{"formula": "Al2Ga2InP5", "sg": "I-4m2, #119", "xc": "GGA-PBEsol", "remark": "doubtful", "⟨ε_∞⟩": 9.764, "direction-averaged n(0)": 3.125}
{"formula": "K2S2O5", "sg": "P21/m, #11", "xc": "GGA-PBEsol", "⟨ε_∞⟩": 2.490, "direction-averaged n(0)": 1.578}
{"formula": "SrCu2SiSe2Te2", "sg": "C2", "xc": "GGA-PBEsol", "remark": "doubtful", "⟨ε_∞⟩": 10.20, "direction-averaged n(0)": 3.193}
{"formula": "NaKTeCl6", "sg": "P312, #149", "xc": "r²SCAN+D3(BJ)-ATM", "⟨ε_∞⟩": 2.952, "direction-averaged n(0)": 1.718, "linear birefringence (e-ray index minus o-ray index)": -0.045}
{"formula": "Ag2GaBSSe3", "sg": "P1", "case": "+2% biaxial strain in the (001) plane, other dimensions held", "xc": "GGA-PBEsol", "remark": "doubtful", "⟨ε_∞⟩": 9.254, "direction-averaged n(0)": 3.042}
{"formula": "PdScAs", "sg": "F-43m, #216", "xc": "GGA-PBEsol", "remark": "doubtful", "⟨ε_∞⟩": 18.77, "directionally averaged lattice thermal conductivity κ_L at room temperature [W m-1 K-1]": 12.26, "direction-averaged lattice contribution to the thermal conductivity at room temperature with every element isotopically pure [W m-1 K-1]": 12.54, "direction-averaged n(0)": 4.332}
{"formula": "ZnCdCaTe2Se", "sg": "C2, #5", "xc": "GGA-PBEsol", "remark": "doubtful", "⟨ε_∞⟩": 6.892, "direction-averaged n(0)": 2.625}
{"formula": "YTlSSe", "sg": "P-6m2", "xc": "N12", "⟨ε_∞⟩": 7.443, "direction-averaged n(0)": 2.728, "linear birefringence (e-ray index minus o-ray index)": 0.114}
{"formula": "Zn2Cd2S3Se", "sg": "Pm, #6", "xc": "GGA-PBEsol", "remark": "doubtful", "⟨ε_∞⟩": 6.481, "direction-averaged n(0)": 2.546}
{"formula": "Ga2GeSe", "sg": "I-42d, #122", "xc": "r2SCAN meta-GGA", "remark": "doubtful", "⟨ε_∞⟩": 12.27, "direction-averaged n(0)": 3.503}
{"formula": "InSr2O3H", "sg": "I4mm, #107", "xc": "r²SCAN+D3(BJ)", "⟨ε_∞⟩": 3.770, "direction-averaged n(0)": 1.942, "linear birefringence (e-ray index minus o-ray index)": 0.015}
{"formula": "cubic double perovskite lead indium niobate", "xc": "GAM", "⟨ε_∞⟩": 6.462, "direction-averaged n(0)": 2.542, "linear birefringence (e-ray index minus o-ray index)": 0.000}
{"formula": "Sn2TiSrBa2O9", "sg": "P-3m1, #164", "xc": "GGA-PBEsol", "⟨ε_∞⟩": 5.013, "direction-averaged n(0)": 2.239, "linear birefringence (e-ray index minus o-ray index)": -0.017}
{"formula": "TlRb2PO4", "sg": "Imm2, #44", "xc": "AM05", "⟨ε_∞⟩": 3.167, "direction-averaged n(0)": 1.780}
{"formula": "Mg3HgSe4", "sg": "Amm2, #38", "xc": "r2SCAN meta-GGA", "⟨ε_∞⟩": 5.401, "direction-averaged n(0)": 2.324}
{"formula": "Lu2MgSiO6", "sg": "I4/m, #87", "xc": "r²SCAN+D3(BJ)-ATM", "⟨ε_∞⟩": 4.003, "direction-averaged n(0)": 2.001, "linear birefringence (e-ray index minus o-ray index)": 0.098}
{"formula": "AuK2As", "sg": "Cmcm, #63", "xc": "AK13", "⟨ε_∞⟩": 5.071, "direction-averaged n(0)": 2.252}
{"formula": "GaCsSe2", "sg": "C2/c, #15", "xc": "r²SCAN+D4", "⟨ε_∞⟩": 4.088, "direction-averaged n(0)": 2.022}
{"formula": "zinc-blende BeSe", "sg": "F-43m", "case": "at 5 GPa", "lab value": "BeSe (F-43m) at ambient pressure: electronic permittivity = 6.1", "xc": "GGA-PBEsol", "⟨ε_∞⟩": 6.204, "direction-averaged n(0)": 2.491, "linear birefringence (e-ray index minus o-ray index)": 0.000}
{"formula": "Ta2O5", "sg": "Cmmm", "case": "+2.4% biaxial strain in the (010) plane", "lab value": "unstrained Ta2O5 (phase not stated): electronic permittivity = 4.84 (refractive index squared), refractive index = 2.28 (at 400 nm)", "xc": "DFT-LDA", "⟨ε_∞⟩": 5.759, "direction-averaged n(0)": 2.400}
{"formula": "Si2SO3", "sg": "C2, #5", "xc": "GGA-PBEsol", "⟨ε_∞⟩": 2.905, "direction-averaged n(0)": 1.704}
{"formula": "NaICl2", "sg": "P63/mmc, #194", "xc": "GGA-PBEsol", "⟨ε_∞⟩": 3.296, "direction-averaged n(0)": 1.816}
{"formula": "PdNaCsH2", "sg": "I4mm, #107", "case": "-1.5% biaxial strain in the (001) plane", "xc": "r²SCAN+D3(BJ)-ATM", "remark": "doubtful", "⟨ε_∞⟩": 7.106, "direction-averaged n(0)": 2.666}
{"formula": "WBa2O5", "sg": "Pnma, #62", "case": "+3.6% uniaxial strain along [100], other dimensions held", "xc": "r²SCAN+D3(BJ)", "⟨ε_∞⟩": 4.112, "direction-averaged n(0)": 2.028}